{"formula": "orthorhombic Ge4Si3", "sg": "Imm2", "case": "P incorporated on the Si sublattice (P_{Si}) (site 6 of 6), site fraction 1/12", "xc": "DFT (r2SCAN)", "unit-cell edge length a [Å]": 3.946, "length of lattice vector b [Å]": 3.937, "c lattice constant [Å]": 38.74, "average bond length at the dopant site (4 nearest neighbors) [Å]": 2.417, "change in average atomic volume [%]": -0.250}
{"formula": "monoclinic SnGe8Si3", "sg": "Cm", "xc": "DFT (r2SCAN)", "unit-cell edge length a [Å]": 20.89, "length of lattice vector b [Å]": 4.027, "c lattice constant [Å]": 6.965}
{"formula": "monoclinic CsAuI4O12", "sg": "C2", "xc": "hybrid DFT (HSE06)", "unit-cell edge length a [Å]": 14.05, "length of lattice vector b [Å]": 5.953, "c lattice constant [Å]": 8.425, "β angle of the conventional unit cell [°]": 107.8, "experiment": "a = 13.775, b = 5.589, c = 8.482 Å (single crystal, 293 K, single-crystal X-ray diffraction, on the paper's own axes)"}
{"formula": "monoclinic FeCoNiB3", "sg": "Cm", "case": "Cu incorporated on the Ni sublattice (Cu_{Ni}) (site 2 of 2), site fraction 1/6", "xc": "DFT (r2SCAN)", "remark": "doubtful", "unit-cell edge length a [Å]": 7.278, "length of lattice vector b [Å]": 2.910, "c lattice constant [Å]": 8.918, "average bond length at the dopant site (7 nearest neighbors) [Å]": 2.185, "change in average atomic volume [%]": 0.646}
{"formula": "Y3Sc3In2N8", "sg": "Pm", "case": "Pb substituting for In (site 1 of 2), 1 in 4", "xc": "DFT (r2SCAN)", "unit-cell edge length a [Å]": 6.652, "length of lattice vector b [Å]": 3.337, "c lattice constant [Å]": 10.04, "average bond length at the dopant site (6 nearest neighbors) [Å]": 2.490, "change in average atomic volume [%]": 1.656}
{"formula": "monoclinic BaSbAs2", "sg": "C2/m", "case": "Bi incorporated on the Sb sublattice (Bi_{Sb}), site fraction 1/8", "xc": "DFT (r2SCAN)", "unit-cell edge length a [Å]": 10.39, "length of lattice vector b [Å]": 8.064, "c lattice constant [Å]": 6.302, "average bond length at the dopant site (3 nearest neighbors) [Å]": 2.799, "change in average atomic volume [%]": 0.415}
{"formula": "tetragonal InMn2Rh3", "sg": "P4/mmm", "xc": "DFT (r2SCAN)", "unit-cell edge length a [Å]": 3.096, "c lattice constant [Å]": 9.295, "density ρ [g/cm3]": 9.939, "average distance from each atom to its closest neighbor [Å]": 2.664, "average nearest-neighbor distance around In (CN = 14) [Å]": 2.912}
{"formula": "Pd3Ni3GeSi5", "sg": "P4mm", "case": "Pt substituting for Ni (site 2 of 3), 1 in 12", "xc": "DFT (r2SCAN)", "unit-cell edge length a [Å]": 3.287, "c lattice constant [Å]": 14.68, "average bond length at the dopant site (10 nearest neighbors) [Å]": 2.611, "change in average atomic volume [%]": 1.042}